Computed values

orthorhombic ordered Ta$_{0.5}$Nb$_{0.5}$P in Pmm2, orthorhombic was studied in PET-MAD-S 1.6 (machine-learned potential), where its average volume per atom equals 15.9 Å³ per atom.
When unstrained SnSb (Fm-3m) is measured, the volume is 28.79 Å³/atom (diffraction). Within PBE, orthorhombic SnSb in Pmna, orthorhombic (biaxially strained by -1% in the (001) plane) is found to have an average volume per atom of 29.4 Å³ per atom.
monoclinic ordered Ga$_{0.75}$Al$_{0.25}$Sb in Pm, monoclinic was studied in PBE+D3(BJ), where its average volume per atom equals 29.4 Å³ per atom.
Pb2HfTiO6 in P4mm (at 15 GPa) was studied in PW91, where its average volume per atom equals 12.5 Å³ per atom.
Within PBE, trigonal In$_{8}$N$_{5}$P$_{3}$ in P3m1, trigonal (biaxially strained by +3% in the (0001) plane) is found to have an average volume per atom of 20.1 Å³ per atom.
Within PBEsol, monoclinic PrSmO$_{3}$ in P2/m, monoclinic is found to have an average volume per atom of 14.2 Å³ per atom.
orthorhombic LaScS$_{3}$ in Pnma, orthorhombic (biaxially strained by -0.75% in the (010) plane) was studied in PBEsol, where its average volume per atom equals 21.8 Å³ per atom.
Within rSCAN, monoclinic BaCaMg$_{4}$As$_{4}$ in P2/m, monoclinic is found to have an average volume per atom of 25.2 Å³ per atom.
Within RPBE, L10 NiPt in P4/mmm (spins ferromagnetic) is found to have an average volume per atom of 13.8 Å³ per atom.
orthorhombic HfZr$_{2}$NbO$_{8}$ in Pmm2, orthorhombic (under uniaxial strain of +1.5% in the [100] direction) was studied in PBE, where its average volume per atom equals 11.3 Å³ per atom.
hexagonal Cu$_{5}$Pt$_{3}$ in P$\bar{6}$m2, hexagonal was studied in SevenNet-0 (machine-learned potential), where its average volume per atom equals 14.2 Å³ per atom.
LiFeNbO4 in P4322 was studied in PBE+U, where its average volume per atom equals 11.8 Å³ per atom.
In the lab, SrAg2Ge2 (I4/mmm) shows a volume of 21.49 Å³/atom (diffraction). Within r2SCAN, tetragonal SrAg$_{2}$Ge$_{2}$ in I4/mmm, tetragonal is found to have an average volume per atom of 21.5 Å³ per atom.
As measured, HfZn2 (Fd-3m) has a volume of 16.34 Å³/atom (diffraction). C15 HfZn$_{2}$ in Fd$\bar{3}$m, cubic was studied in vdW-DF-cx, where its average volume per atom equals 15.7 Å³ per atom.
Within PBE, tetragonal ordered Hf$_{0.5}$Zr$_{0.5}$S$_{2}$ in P$\bar{4}$m2, tetragonal is found to have an average volume per atom of 20.7 Å³ per atom.
Experiment gives unstrained HfO2 (P21/c) a volume of 11.53 Å³/atom (diffraction). Within r2SCAN, cotunnite HfO$_{2}$ in Pnma, orthorhombic (biaxially strained by -2.25% in the (100) plane) is found to have an average volume per atom of 9.5 Å³ per atom.
orthorhombic ordered Zr$_{0.5}$Ti$_{0.5}$C in Pmmn, orthorhombic was studied in r2SCAN, where its average volume per atom equals 11.7 Å³ per atom.
tetragonal BeGeP$_{2}$ in I$\bar{4}$2d, tetragonal (under uniaxial strain of -3% in the [001] direction) was studied in RPBE, where its average volume per atom equals 17.9 Å³ per atom.
Experimentally, unstrained PdSn4 (Ccce) has a volume of 23.55 Å³/atom (diffraction). Within PET-OMat-S (machine-learned potential), orthorhombic PdSn$_{4}$ in Ccce, orthorhombic (biaxially strained by -1.5% in the (100) plane) is found to have an average volume per atom of 24.5 Å³ per atom.
Within PET-OMat-S (machine-learned potential), tetragonal Li$_{2}$CrCoP$_{2}$ in P$\bar{4}$m2, tetragonal is found to have an average volume per atom of 13.9 Å³ per atom.
Within PBE, orthorhombic AlNbO$_{4}$ in Cmmm, orthorhombic (under uniaxial strain of +3% in the [001] direction) is found to have an average volume per atom of 10.7 Å³ per atom.
BaSrNb2O6 in Fm-3m was studied in PBE, where its average volume per atom equals 13.7 Å³ per atom.
trigonal PbSiGe$_{2}$ in P3m1, trigonal (biaxially strained by +1.6% in the (0001) plane) was studied in PBE, where its average volume per atom equals 27.9 Å³ per atom.
Within PBE, tetragonal GeSb$_{2}$Te$_{4}$ in I$\bar{4}$m2, tetragonal is found to have an average volume per atom of 32.4 Å³ per atom.
Within PBEsol, rhombohedral Hf$_{3}$Zr$_{3}$AlSn in R$\bar{3}$, rhombohedral is found to have an average volume per atom of 20.8 Å³ per atom.
In experiments on CsGe (P-43n), the volume is 39.77 Å³/atom (296 K, diffraction). orthorhombic CsGe in Cmcm, orthorhombic was studied in PBE, where its average volume per atom equals 41.7 Å³ per atom.
rhombohedral CuFeZr$_{2}$O$_{6}$ in R3, rhombohedral was studied in rigid-ion Morse (force field), where its average volume per atom equals 11.4 Å³ per atom.
Within PET-OMAD-S (machine-learned potential), rhombohedral BaHfO$_{2}$F$_{2}$ in R3m, rhombohedral (pressure: 3 GPa) is found to have an average volume per atom of 14.0 Å³ per atom.
half-Heusler HfNiSi was studied in r2SCAN, where its average volume per atom equals 15.8 Å³ per atom.
In experiments on HgY (Pm-3m), the volume is 24.92 Å³/atom (diffraction). HgY in Pm-3m was studied in PBE, where its average volume per atom equals 25.9 Å³ per atom.
In2ZrN2S2 in P-6m2 (at 8 GPa) was studied in PBE, where its average volume per atom equals 17.0 Å³ per atom.
Within PET-OMat-S (machine-learned potential), orthorhombic Bi$_{2}$RuFeO$_{6}$ in Pmm2, orthorhombic is found to have an average volume per atom of 14.7 Å³ per atom.